formula  symmetry  system  functional  remark  result  measured
Ba1 Hf1 N2  I-42d  -  DFT-PBEsol  -  energy of formation -1.4 eV/atom  -
Al1 C1 Fe2 La2 Si1  Cm  -  PET-OMat-S (machine-learned potential)  -  bulk modulus 78 GPa  -
K4 Sb2 Zn1  R-3m  under biaxial strain of -1% in the (10-10) plane  DFT-PBEsol  -  calculated band gap 0.9 eV  -
Ge2 O8 Si1 Sn1  Immm  -  SevenNet-l3i5 (machine-learned potential)  -  shear modulus (Hill average) 111.4 GPa; Young's modulus (Hill average) 281.0 GPa; Poisson's ratio (Hill average) 0.261; longitudinal speed of sound in a polycrystal 7.700 km/s; transverse speed of sound in a polycrystal 4.380 km/s; elastic Debye temperature 672.7 K  -
Co1 Cu2  P-62m  -  DFT-HSE06  -  density of states within about 0.2 eV of the Fermi level 0.327 states/eV per atom; spin polarisation near the Fermi level -31.80 %; largest spin moment on one atom 2.030 μB  -
zinc metastannate  Amm2  -  mBJ  -  mean electron mass 0.41 m_e  -
LaZnGa  Imm2  -  HSE03+SOC  -  volume 23 Å³/atom  -
SeO2  P42/mbc  -  DFT (LDA)  without LO-TO splitting  top optical phonon 873 cm-1  -
Ge1 Pd1 Zr1  P-62m  -  DFT-PBEsol  -  bulk modulus 165 GPa  -
Ca1 Mn2 P2  P-3m1  -1.5% [0001] uniaxial strain  DFT-HSE06  -  largest spin moment on one atom 4.517 μB  unstrained Ca1 Mn2 P2 (P-3m1): ordered moment = 4.2 μB (single crystal, for Mn, 6 K, single-crystal neutron diffraction)
Cu1 In1 Nb1 Ni1  F-43m  -  DFT (LDA)  -  volume 14 Å³/atom  -
Pt1 Ta5  Cmmm  -  DFT-r2SCAN  -  density 17.48 g/cm³; mean distance to the nearest neighbour 2.818 Å; lattice constant a 4.583 Å; lattice constant b 9.960 Å; lattice constant c 4.577 Å; mean distance from the Pt site to its 8 nearest neighbours 2.824 Å  -
Ba1 O3 Pb2  Imma  -  LAK  doubtful: it includes the strain energy of another functional's geometry  energy of formation -1.9 eV/atom  -
Cu4 Nb1 Pd1  F-43m  -  DFT-HSE06  -  calculated band gap 0.0 eV  -
Ca4 Zn1  I4/mmm  -  DFT-PBEsol  -  elastic constant C33 34.10 GPa; elastic constant C44 15.55 GPa; Poisson's ratio (Hill average) 0.242; longitudinal speed of sound in a polycrystal 4.293 km/s; transverse speed of sound in a polycrystal 2.504 km/s; elastic Debye temperature 256.6 K  -
B2 CoFe  Pm-3m  +1.2% biaxial strain in the (110) plane  DFT-HSE06  -  volume 12 Å³/atom  unstrained CoFe (Pm-3m): volume = 11.66 Å³/atom (diffraction)
CrMn2Ni  Fm-3m  -  DFT-r2SCAN  doubtful  lowest optical phonon at the zone centre (negative if imaginary) 148.9 cm⁻¹  -
KNa4Br5  R-3m  -  DFT-r2SCAN  -  hole mass (harmonic mean over directions) 1.647 m_e  -
silver lanthanum molybdate  I-4  -  r²SCAN+rVV10  -  volume 14 Å³/atom  -
Al3 Ir2 Pd1 Ti3  P-62m  -  DFT-HSE06  -  calculated band gap 0.0 eV  -
LuInTe2  R3m  -  DFT-PBEsol  -  volume 31 Å³/atom  -
B5 N4 P1  I-4  -  HSE12s  -  calculated smallest direct gap 4.968 eV  -
Cs1 Na3 Rb2 Sb2  R-3m  -  DFT-PBEsol  -  calculated band gap 0.4 eV  -
TaWMoP3  Cm  -  WC  -  density of states within about 0.2 eV of the Fermi level 0.499 states/eV per atom  -